[DFT (r2SCAN)] high-temperature monoclinic BiPO4: mean atomic volume = 13.6 A^3/atom; vs measured: volume 13.44 Å³/atom (diffraction)
[PBEsol+DMFT at 600 K with a fixed double counting] orthorhombic Ti2HfN2 (Immm): minimum of the magnetic-ion character at the VBM and at the CBM (DMFT, 0 if gapless or if the gap is set by a wide band) = 0.00 %
[DFT (r2SCAN)] tetragonal IrZr3 (1 1 0) (I-42m): WF = 3.53 eV
[DFT (r2SCAN)] orthorhombic TiMnSr3O7 (Cmcm): net magnetic moment μ = 0.00 μB per atom
[PBEsol+DMFT at 600 K with a fixed double counting] trigonal Al3Mn4Ti2 (P-3m1): minimum of the magnetic-ion character at the VBM and at the CBM (DMFT, 0 if gapless or if the gap is set by a wide band) = 0.00 %, average long-lived magnetic moment of the Mn atoms from DMFT = 1.50 μB
[r²SCAN+rVV10] monoclinic Zn2HgTe3 (Cc): theoretical Eg^dir = 0.95 eV
[HSE06, with r²SCAN's spin-orbit correction] CdTe: theoretical band-gap energy (Eg) in the PV cell = 1.31 eV; vs measured: band gap 1.44 eV (β, 300 K)
[r²SCAN+DMFT at 600 K, paramagnetic] monoclinic Ti2ScN2 (C2/m), double counting: following, bands: r2scan, kelvin: 600: paramagnetic DMFT band gap = 0.0 eV, m*/m_band (DMFT) = 1.13, Sommerfeld constant per formula unit calculated within DMFT = 4.7 mJ/(mol K²), long-time local moment from DMFT = 0.08 μB, DMFT local moment μ_loc (instantaneous) = 1.521 μB
[DFT (r2SCAN)] orthorhombic Ti5Sb (Cmmm): B0 = 110 GPa
[r²SCANh] tetragonal ZnCa4O5 (I4): mean atomic volume = 13.0 A^3/atom
[DFT (r2SCAN)] TiFeNi14 (P4/mmm): mean atomic volume = 10.8 A^3/atom
[DFT (r2SCAN)] CsCl-type ZnTi (2 2 1): surface energy γ = 2.21 J/m2
[hybrid DFT (HSE06)] orthorhombic Ni2LiO4 (Imma): formation energy per atom = -1.24 eV/atom
[DFT (r2SCAN)] AlB2-type ScB2 (P6/mmm): formation energy per atom = -0.90 eV/atom; vs measured: formation enthalpy -307 kJ/mol (AlB2 type, solution calorimetry)
[DFT (r2SCAN)] CrAl4 (Im-3m): crystallographic density Dx = 2.93 g/cm^3, decomposition energy ΔEd (compound minus competing phases) = 216 meV/atom, cohesive energy (E_coh) = 3.52 eV/atom
[derived from the RPA on the spins' coupling (on r²SCAN+U's orbitals)] alpha-Mn2GeO4: RPA stabilisation of the most favourable antiparallel state with respect to the ferromagnet = 19 meV per magnetic atom
[isotropic Eliashberg theory in r²SCAN] monoclinic Nb2TiC2 (C2/c): r2SCAN-based critical temperature within the isotropic Migdal–Eliashberg formalism = 5.4 K
[r²SCAN+U] Mg3Ni3MnO8 (C2/m): shear modulus = 105 GPa, Young's modulus of elasticity = 261 GPa
[DFT (r2SCAN)] alpha-AlKH4: decomposition energy per H2 released = 0.50 eV per molecule, first-step weight loss due to H2 release = 2.16 %
[DFT (r2SCAN)] cubic ZnBa (Pm-3m): formation energy per atom = -0.16 eV/atom
[DFT (r2SCAN)] orthorhombic Sc2TeS2 (Fddd): shear modulus = 33 GPa, Young's modulus of elasticity = 83 GPa
[DFT (r2SCAN)] LaZnAl3 (I4mm): crystallographic density Dx = 4.67 g/cm^3, decomposition energy ΔEd (compound minus competing phases) = -17 meV/atom, cohesive energy (E_coh) = 3.71 eV/atom, DOS(EF) = 0.27 per eV per atom
[r²SCAN+U fit to orders, Monte Carlo] rhombohedral SnMn2MgO6 (R3), transition: Curie: Curie temperature from exchange parameters fitted to energies of magnetic configurations = 175 K
[DFT (r2SCAN)] tetragonal Th3Si2 (1 1 0) (P4/mbm): surface energy γ = 1.54 J/m2
[DFT (r2SCAN)] orthorhombic Pt3Fe3Ti2 (Pmmm): maximum magnetic moment on an individual atom = 2.81 μB, magnetization = 0.60 T, Fermi-level spin polarization magnitude = 86 %, energy gain of the FM state over the most stable alternative spin configuration = 88 meV per magnetic atom
[hybrid DFT (HSE06)] orthorhombic VCsO3 (Pbcm): theoretical band-gap energy = 4.72 eV; vs measured: optical gap 3.37 eV (powder, indirect, Tauc plot)
[hybrid DFT (HSE06)] rhombohedral ScAlB2O6 (R-3): theoretical Eg^dir = 6.75 eV
[r²SCAN+U] monoclinic FeSrSbO5 (C2/c): net magnetic moment μ = 0.00 μB per atom
[DFT (r2SCAN)] rock-salt RbI (Fm-3m): mean atomic volume = 50.6 A^3/atom; vs measured: volume 49.21 Å³/atom (diffraction)
[hybrid DFT (HSE06)] triclinic KGeH2 (P1): theoretical Eg^dir = 2.60 eV
[hybrid DFT (HSE06)] monoclinic FeCoBi2O6 (Cm): maximum magnetic moment on an individual atom = 3.73 μB, magnetization = 0.00 T, energy gain of the FM state over the most stable alternative spin configuration = -123 meV per magnetic atom
[DFT (r2SCAN)] monoclinic SnHf3O8 (1 0 -1) (P2): surface energy γ = 2.16 J/m2